DFT results

Na2CuAsS4 (I-42m) was studied in PBEsol (remark: without LO-TO splitting), where its highest Γ-point phonon frequency equals 373 1/cm.
Within PET-OMAD-S (machine-learned potential), CaNb2O6 (calcium metaniobate) (#12) (remark: without LO-TO splitting) is found to have a highest Γ-point phonon frequency of 833 1/cm. When CaNb2O6 (Pbcn) is measured, the highest zone-centre phonon is 904 cm⁻¹ (powder, FT-Raman at room temperature).
Within PET-OMAD-S (machine-learned potential), orthorhombic lead dibromide (at 2 GPa) (remark: without LO-TO splitting) is found to have a highest Γ-point phonon frequency of 146 1/cm.
Ag1 Au1 La1 Li1 (#160) was studied in PBEsol (remark: without LO-TO splitting), where its highest Γ-point phonon frequency equals 339 1/cm.
Within rVV10, L12 Pt3Ag (#221) (remark: without LO-TO splitting) is found to have a highest Γ-point phonon frequency of 188 1/cm.
hexagonal Sb2Te (ε_[1-100] = +1.6%, uniaxial) was studied in rVV10 (remark: without LO-TO splitting), where its highest Γ-point phonon frequency equals 160 1/cm. Experiment gives Sb2Te (P-3m1) a highest zone-centre phonon of 162 cm⁻¹ (film, Raman at room temperature).
Al3BN3P (P3m1) was studied in r²SCAN (remark: without LO-TO splitting), where its highest Γ-point phonon frequency equals 905 1/cm.
AgSc4Zr (P4/mmm) was studied in MACE-MPA-0 (machine-learned potential) (remark: without LO-TO splitting), where its highest Γ-point phonon frequency equals 166 1/cm.